First-principles data

r2SCAN run on HgZnSe2 (space group #160) finished: volume = 26.0 Å³/atom
r2SCAN run on InSn2Br5 (space group I4/mcm) finished: mass density = 4.85 g/cm3, energy above the convex hull of competing phases = 9 meV atom⁻¹, atomisation energy per atom = 2.76 eV/atom
r²SCAN+rVV10 run on ZnGeTeO6 (space group #149) finished: mass density = 6.26 g/cm3, energy above the convex hull of competing phases = 12 meV atom⁻¹, atomisation energy per atom = 4.32 eV/atom
HSE06 run on β-Sr2SiO4 finished: formation enthalpy = -3.12 eV/atom; vs observed: formation enthalpy -2329 kJ/mol (monoclinic)
r2SCAN run on Fe5Ni6Ga (space group #71) finished: mass density = 8.56 g/cm3, energy above the convex hull of competing phases = 16 meV atom⁻¹, atomisation energy per atom = 4.65 eV/atom, DOS at the Fermi level = 0.56 per eV per atom
the study of doping limits (r²SCAN, against HSE06's band edges) run on Hg2ZnTe3 (space group #9) finished: n-type Fermi-level pinning position below the conduction band edge = -0.37 eV, p-type Fermi level limit above E_v = -0.32 eV
r2SCAN run on Fe4Ni3 (space group P-1) finished: modulus of rigidity = 61 GPa, Young's modulus = 166 GPa
r2SCAN run on Nb6AuIn (space group #200) finished: mass density = 9.93 g/cm3, energy above the convex hull of competing phases = 34 meV atom⁻¹, atomisation energy per atom = 5.63 eV/atom, DOS at the Fermi level = 1.50 per eV per atom
HSE06 without dispersion (on r²SCAN+U+rVV10's structures) run on rhombohedral CrCl3 (space group R-3), scheme: MBD-FI, parts: layers finished: HSE06 interlayer binding energy without van der Waals correction = -2.8 meV/Å²
HSE06, as a correction to r²SCAN run on stannite Cu2BeSnS4(001) surface finished: depth of the HSE06 conduction band minimum below the vacuum level = 3.98 eV, HSE06 ionization potential of the most stable surface = 5.27 eV
r2SCAN run on Zr5BN4 (space group I4/m) finished: incompressibility = 240 GPa
HSE06 run on CaNb2O6 (space group #60) finished: calculated band gap = 5.29 eV
r2SCAN run on HfTaC2 (space group R-3m), interstitial F finished: interstitial fluorine binding energy = -1.62 eV, volume change on inserting one F atom = 11.0 Å^3, difference in total cell magnetic moment (with minus without one interstitial F atom) = 0.00 μB
HSE06 run on BeO (space group #223) finished: calculated band gap = 7.08 eV; vs observed: BeO (P63mc): band gap 10.4 eV
r2SCAN run on Ga2GeO5(011) surface (space group #63) finished: E_surf = 1.14 J/m^2
r2SCAN run on Fe5Al6 (space group #71) finished: spin polarization of the current (negative for minority spin) = 0.00 %, smallest principal plasma frequency = 1.61 eV, free-carrier plasma frequency along the direction where it is highest = 2.84 eV, electron mean free path–resistivity product λρ_0 = 29.5 10⁻¹⁶ Ω m², resistivity × electron MFP, best axis = 18.4 10⁻¹⁶ Ω m², worst-axis ρλ product = 53.3 10⁻¹⁶ Ω m²
r2SCAN run on LiCaAsO4 (space group #63) finished: incompressibility = 86 GPa
r²SCAN+rVV10 run on LaTiBi3 (space group #57) finished: incompressibility = 62 GPa
a fit to the RPA's screening (on r²SCAN's bands) run on In2AlN3 (space group Cmc21) finished: reciprocal screening length = 1.35 Å⁻¹
r2SCAN run on cubic Laves phase HfMo2 finished: volume = 17.9 Å³/atom; vs observed: volume 18.13 Å³/atom (diffraction)
r2SCAN run on C40 NbSi2 (space group P6222) finished: formation enthalpy = -0.53 eV/atom; vs observed: formation enthalpy -32.1 kcal/mol, or -0.464 eV/atom (298 K)
r2SCAN run on CuP2(11-2) surface (space group #14) finished: E_surf = 0.76 J/m^2
r2SCAN run on Ca3Ga2O6(101) surface (space group #139) finished: electron affinity at the semilocal level = 2.84 eV, semilocal ionisation potential IP = E_vac − E_V = 5.06 eV
the study of adsorption in HSE06+D4 (starting from r²SCAN's structures) run on YTiNi(001) surface (space group #129) finished: adsorption energy ΔE_H calculated with HSE06+D4 = -1.02 eV